Y6WO12 (R-3)
functional: DFT (r2SCAN)
elastic shear modulus: 73 GPa
Young's modulus: 190 GPa

SiTe (Cmc2_1)
functional: optB86b-vdW
formation energy per atom: 0.03 eV atom⁻¹

chalcopyrite MgSiAs2 (I-42d)
functional: hybrid DFT (HSE06)
calculated bandgap: 1.82 eV
measured: band gap 1.83 eV

RbNbSBr4 (C2), (31-1)-oriented surface
functional: DFT (r2SCAN)
surface energy per unit area: 0.09 J m-2